Benchmark for Mg2B2O5 (P21/c)

### Density
| source | value | notes |
|---|---|---|
| PBE0 | 2.91 g/cm³ | calculated |
| r2SCAN | 2.91 g/cm³ | calculated |
| measured | 2.91 g/cm³ | suanite, measured specific gravity |

### Volume
| source | value | notes |
|---|---|---|
| PBE0 | 9.51 Å³/atom | calculated |
| r2SCAN | 9.48 Å³/atom | calculated |
| measured | 9.51 Å³/atom | 293 K, diffraction |